Computed values

Compound	Space group	System	Theory	Remark	Result	experiment
ZnV2O6	Cmce	-	DD-RSH-CAM with spin-orbit coupling	-	calculated bandgap 5.06 eV	ZnV2O6 (C2/m): band gap 2.09 eV (powder, diffuse reflectance)
Ba2CdN2	I4/mmm	-	r²SCAN	-	net magnetic moment μ 0.00 μ_B/atom	-
YNi4Zn	P6222	-	r²SCAN	the magnetic order is undecided	site magnetic moment (max.) 0.10 Bohr magnetons; saturation magnetization 0.04 T; magnitude of the spin polarisation of the Fermi-level density of states 19 %; E(lowest non-FM order) − E(FM) 0.0 meV per magnetic atom	-
RbAgMgCdSe4	P3m1	ISPIN = 1	r²SCAN	-	cell volume per atom 27.8 A^3/atom	-
GeS2	P42/nmc	-	rev-vdW-DF2	-	net magnetic moment μ 0.00 μ_B/atom	-
V8CoAl	P4/mmm	-	r²SCAN	-	cell volume per atom 13.4 A^3/atom	-
Sc2ZrIrPt2Sb3	Imm2	-	HSE06	-	calculated E_g (direct) 1.59 eV; calculated E_g (with SOC) 1.15 eV; mass density 9.88 g cm⁻³; E_hull (compound itself excluded from the hull) 16 meV atom⁻¹	-
Zr2Ta3C4Bi2	P-3m1	-	PBEsol	-	net magnetic moment μ 0.00 μ_B/atom	-
BaO	P-6m2	-	r²SCAN+rVV10	-	compression modulus 77 GPa	BaO (Fm-3m): bulk modulus 74.06 GPa (298 K, isothermal)
Ca2ThB6C6	Pbam	-	PBEsol	-	net magnetic moment μ 0.00 μ_B/atom	-
MoSi63	P-43m	-	r²SCAN	-	mass density 2.39 g cm⁻³; E_hull (compound itself excluded from the hull) 66 meV atom⁻¹; E_coh 4.64 eV atom⁻¹	-
Ba2ScWO5N	I4mm	-	TASK	-	calculated offset of the lowest direct gap above the band gap from the TASK meta-GGA 0.03 eV	-